Calculated properties

When Au$_{6}$InSn (space group P$\bar{6}$m2) is calculated with PBEsol, the DOS near E$_{F}$ (about ±0.2 eV) is 0.338 states/eV per atom.
We ran PBEsol on Zr$_{2}$CS MAX phase (under biaxial strain of +3% in the (10$\bar{1}$0) plane, other dimensions fixed) and found that its DOS near E$_{F}$ (about ±0.2 eV) is 0.214 states/eV per atom, its total energy per atom referenced to zero strain is 34.70 meV/atom and its direction-averaged in-plane stress σ$_{ip}$ (positive for tension) is 11.47 GPa.
We ran v2-sregTM on Sc$_{2}$MnNi$_{2}$Sn (space group P$\bar{3}$m1) (same cell size and shape as Sc$_{2}$MnRu$_{2}$Sn) and found that its DOS near E$_{F}$ (about ±0.2 eV) is 0.670 states/eV per atom, its spin polarization near E$_{F}$ is -8.90 % and its largest local spin magnetic moment μ$_{spin}$ is 3.686 μB.
We ran r2SCAN on Pt$_{8}$Ga (space group I4/mmm) and found that its DOS near E$_{F}$ (about ±0.2 eV) is 0.920 states/eV per atom.
When CaAuZn$_{2}$Si (space group I4mm) (uniaxially strained by -1.2% along [100]) is calculated with HISS, the DOS near E$_{F}$ (about ±0.2 eV) is 0.258 states/eV per atom, the total energy per atom referenced to zero strain is 0.954 meV/atom and the axial stress under uniaxial loading (tensile positive) is -1.470 GPa.
When MoNbAl6 (space group C2/m) is calculated with AM05, the DOS near E$_{F}$ (about ±0.2 eV) is 0.342 states/eV per atom, the spin polarization near E$_{F}$ is 19.17 % and the largest local spin magnetic moment μ$_{spin}$ is 0.315 μB.
When Fe$_{3}$Ga (space group Immm) (uniaxially strained by +2% along [010]) is calculated with PBEsol, the DOS near E$_{F}$ (about ±0.2 eV) is 0.769 states/eV per atom, the average Fermi velocity is 2.970 10⁵ m/s, the spin polarization near E$_{F}$ is -21.50 %, the largest local spin magnetic moment μ$_{spin}$ is 2.276 μB, the total energy per atom referenced to zero strain is 1.844 meV/atom and the axial stress under uniaxial loading (tensile positive) is 2.857 GPa. When unstrained Fe3Ga (Fm-3m) is measured, the ordered moment is 1.7 μB (for Fe).
We ran HSE06 on Hf$_{2}$TiN$_{2}$ (space group R3m) (same cell size and shape as Hf$_{2}$ZrN$_{2}$) and found that its DOS near E$_{F}$ (about ±0.2 eV) is 0.384 states/eV per atom.
When Mg$_{3}$PtAl$_{3}$Ge$_{2}$ (space group P$\bar{6}$2m) is calculated with r²SCAN+rVV10, the DOS near E$_{F}$ (about ±0.2 eV) is 0.187 states/eV per atom.
We ran LDA on MnCo2AuN (space group P4/mmm) and found that its DOS near E$_{F}$ (about ±0.2 eV) is 1.055 states/eV per atom, its spin polarization near E$_{F}$ is -24.71 % and its largest local spin magnetic moment μ$_{spin}$ is 2.257 μB.
We ran r2SCAN on Nb4N5 (space group I4/m) (-1.6% biaxial strain in the (001) plane) and found that its DOS near E$_{F}$ (about ±0.2 eV) is 0.183 states/eV per atom, its total energy per atom referenced to zero strain is 11.55 meV/atom and its direction-averaged in-plane stress σ$_{ip}$ (positive for tension) is -10.80 GPa.
When MoAu (space group P2$_{1}$/m) is calculated with r2SCAN (remark: doubtful), the DOS near E$_{F}$ (about ±0.2 eV) is 0.521 states/eV per atom.
When NbVPd$_{8}$ (space group Cmmm) is calculated with r2SCAN, the DOS near E$_{F}$ (about ±0.2 eV) is 0.963 states/eV per atom.
We ran OFR2 on YCo2P2 (space group I4/mmm) (-0.8% biaxial strain in the (100) plane) and found that its DOS near E$_{F}$ (about ±0.2 eV) is 0.377 states/eV per atom, its spin polarization near E$_{F}$ is 4.88 %, its largest local spin magnetic moment μ$_{spin}$ is 0.675 μB, its total energy per atom referenced to zero strain is 2.217 meV/atom and its direction-averaged in-plane stress σ$_{ip}$ (positive for tension) is -2.767 GPa.
When MnOsAl (space group P4/nmm) (uniaxially strained by +2% along [100]) is calculated with r2SCAN, the DOS near E$_{F}$ (about ±0.2 eV) is 0.818 states/eV per atom, the total energy per atom referenced to zero strain is 4.103 meV/atom and the axial stress under uniaxial loading (tensile positive) is 5.188 GPa.
When HfZr$_{2}$ (space group P6/mmm) is calculated with vdW-DF3-opt2, the DOS near E$_{F}$ (about ±0.2 eV) is 0.787 states/eV per atom and the average Fermi velocity is 3.675 10⁵ m/s.